DFT results

fergusonite lanthanum niobate | r2SCAN+D3 | ε∞ 4.46
BaGd2CuO5 (Pnma) | PBE0 | local spin moment on Gd 6.88 μB | local spin moment on Cu 0.71 μB
cubic zinc(II) selenide | SCAN | cell volume per atom 22.5 A^3/atom [observed: volume = 22.55 Å³/atom (diffraction)]
cubic Laves phase Zn2Hf | HSEsol | formation energy -0.25 eV/atom
barite-type lead sulphate | revTPSS | formation energy -1.41 eV/atom [observed: formation enthalpy = -918.4 kJ/mol (BaSO4 type, 298 K)]
Tl6SeI4 (P4/mnc) | LAK | formation energy -0.77 eV/atom [observed: formation enthalpy = -609.7 kJ/mol, or -0.5745 eV/atom (298 K, EMF)]
Cs2SnI6 (Fm-3m) | r2SCAN+D3 | formation energy -1.08 eV/atom
GdScO3 (Pnma) | DFT (r2SCAN) | formation energy -3.76 eV/atom
antimony(III) fluoride (Ama2, No. 40) | PBE+D3 | computed direct band gap 4.79 eV
C15 Al2Ca | DFT (r2SCAN) | formation energy -0.36 eV/atom [observed: formation enthalpy = -100 kJ/mol]
α-cobalt diiodide (P-3m1, No. 164), on the r2SCAN+U+rVV10 structure | CAM-B3LYP | computed VBM–CBM gap 5.48 eV
K2Si4O9 (P63/m) | HSE06+D3 | computed VBM–CBM gap 6.80 eV
CsSbSe2 (P2_1/c, No. 14) | BEEF-vdW | formation energy -0.76 eV/atom
Pb4B2O10S (P2_1/c, No. 14) | vdW-DF3-opt2 | cell parameter a 6.927 Å | b-axis lattice constant 15.952 Å | unit-cell parameter c 9.610 Å | interaxial angle β 110.22 °
titanite-type CaSi2O5 | rev-vdW-DF2 | cell volume per atom 10.2 A^3/atom [observed: volume = 10.00 Å³/atom (diffraction)]
tetragonal CsAuCl3 perovskite (I4/mmm) | r2SCAN+D4 | formation energy -1.30 eV/atom